First-principles data

With LDA, we obtain for MgYGe (space group P-62m, hexagonal) a magnetization M of 0.00 μB per atom.
Calculations on the (110) face of half-Heusler ZnNiSb (nonmagnetic calculation) with r2SCAN yield a work function φ of 4.69 eV.
Calculations on the (20-1) surface of Ag4BiIn3(SeO4)8 (space group C2/m) with r2SCAN yield an ionization potential (IP) of 6.26 eV.
Calculations on Bi4RhGe5O18 (space group P1) with r2SCAN yield a B0 of 55 GPa.
With r2SCAN, we obtain for the (11-20) face of Al3Au2CuEr3 (space group P-62m, hexagonal) a surface energy σ of 1.38 J/m^2.
With r2SCAN, we obtain for the (311) face of Au13Pd3 (space group C2/m, monoclinic) a surface energy σ of 1.01 J/m^2.
With HSE06, we obtain for LaHBrF (space group R-3m, rhombohedral) a cell volume per atom of 20.8 Å³/atom.
With r2SCAN, we obtain for Ag4MgSc3 (space group R-3m, rhombohedral) a volumetric mass density of 6.30 g/cc, a decomposition energy (negative if stable) of 3 meV per atom, a cohesive energy Ec of 3.42 eV/atom and an electronic density of states at the Fermi level N(EF) of 0.57 per eV per atom.
Calculations on NaDySe2 (space group R-3m) with r²SCAN+rVV10 yield a volumetric mass density of 5.70 g/cc and a decomposition energy (negative if stable) of -151 meV per atom.
With r²SCAN+U, we obtain for the (100) face of Fe3Si2O8 (space group P21/c, monoclinic) a ΔE_H* (anion site) of -1.26 eV.
Calculations on Cu7Ni5 (space group Cmmm, orthorhombic) with r2SCAN yield an E_f of 0.04 eV/atom.
With HSE06, we obtain for Sc2GeP (space group Cmcm, orthorhombic) a cell volume per atom of 18.9 Å³/atom.
Calculations on the (001) face of CuPt2Ca3 (space group Pnma, orthorhombic) with r2SCAN yield a surface energy σ of 0.84 J/m^2.
With r2SCAN, we obtain for YNiAl4 (space group Cmcm) a B0 of 100 GPa.
Calculations on Se-site As (AsSe) in HgK6Se4 (space group P63mc, hexagonal) with the study of a defect (r²SCAN+rVV10, against HSE06's band edges) yield a formation energy of the defect with the Fermi level at mid-gap, under growth conditions that favour it of 1.30 eV.
With r²SCAN+rVV10, we obtain for ZnMg3S4 (space group P-43m, cubic) a cell volume per atom of 21.7 Å³/atom.
With r2SCAN, we obtain for Ag2CaS2 (space group P-3m1, trigonal) a volumetric mass density of 5.13 g/cc, a decomposition energy (negative if stable) of 21 meV per atom and a cohesive energy Ec of 3.78 eV/atom.
When MoCaO4 (I41/a) is measured, the volume is 12.99 Å³/atom (298 K, diffraction). Calculations on scheelite-type MoCaO4 (space group I41/a, tetragonal) with r2SCAN yield a cell volume per atom of 12.9 Å³/atom.
Calculations on the (010) face of TiZr3C4 (space group Cmmm, orthorhombic) (slab: large) with RPBE yield an Ead of O using RPBE of -0.261 eV.
With r2SCAN, we obtain for RuTaO4 (space group Cmmm) a volumetric mass density of 8.47 g/cc, a decomposition energy (negative if stable) of 114 meV per atom, a cohesive energy Ec of 6.41 eV/atom and an electronic density of states at the Fermi level N(EF) of 0.28 per eV per atom.
Calculations on N in an interstitial position (N_{i}) in Ga2IrLi (space group Fm-3m, cubic) with r2SCAN yield a relaxation volume of one N interstitial of 10.5 Å³ and a ΔM_tot of the cell on adding one N atom of 0.00 Bohr magnetons.
Calculations on orthorhombic In2Ba2O5 (gap: G0W0, wavelength: 589, thickness: 500) with r²SCAN with independent particles and G0W0's gap, at 589 nm yield a refractive index at 589 nm (for photon energies below the direct gap) of 2.01 and a birefringence Δn at 589 nm for a photon energy below the direct gap of 0.086.
With r2SCAN, we obtain for Cu3Ga (space group P63/mmc) a B0 of 150 GPa.
Calculations on the (321) face of Rh4Mg3As (space group Im-3m, cubic) with r2SCAN yield a surface energy σ of 1.73 J/m^2.
With learned potential, on a structure that it relaxed and DFT didn't, we obtain for the (001) face of PbRh2Pr (space group Pmma, orthorhombic) a CO adsorption energy from a machine learning potential (structure relaxed with that potential, not DFT) of -0.32 eV.
With r2SCAN, we obtain for Hg2Ta3N (space group P4132, cubic) a cell volume per atom of 15.7 Å³/atom.
With r2SCAN, we obtain for PtBi17Y6O36 (space group P1, triclinic) a computed E_gap of 0.60 eV.
With HSE06, we obtain for La10Bi8O27 (space group P1) a computed E_gap of 2.22 eV.
With r²SCAN, harmonic, we obtain for RhNi3La2 (space group R-3m, rhombohedral) a lowest optical phonon frequency ω_opt(Γ) in r2SCAN (< 0 if imaginary) of 86 1/cm, a r2SCAN maximum zone-center phonon frequency without the nonanalytic correction of 226 1/cm, a r2SCAN frequency of the softest cell-doubling mode (imaginary shown as negative) of 42 1/cm, a r²SCAN minimum phonon frequency (negative if imaginary, otherwise set to 0) of 0 1/cm, a highest frequency in the r²SCAN phonon dispersion of 226 1/cm and a phonon DOS centroid (r2SCAN) of 128 1/cm.
In experiments on AgGaS2 (I-42d), the band gap is 2.73 eV (chalcopyrite, 300 K). With DD-RSH-CAM with spin-orbit coupling, we obtain for chalcopyrite AgGaS2 (space group I-42d) a computed E_gap of 2.88 eV.
Experimentally, AuRbO2 (Cmcm) has a density of 6.2 g/cm³ (KCuO2 type, X-ray diffraction). With r2SCAN, we obtain for AuRbO2 (space group Cmcm, orthorhombic) a volumetric mass density of 6.03 g/cc, a decomposition energy (negative if stable) of -116 meV per atom and a cohesive energy Ec of 3.35 eV/atom.
With r2SCAN, we obtain for the (010) face of Sn4La5 (space group Pnma, orthorhombic) a surface energy σ of 0.81 J/m^2.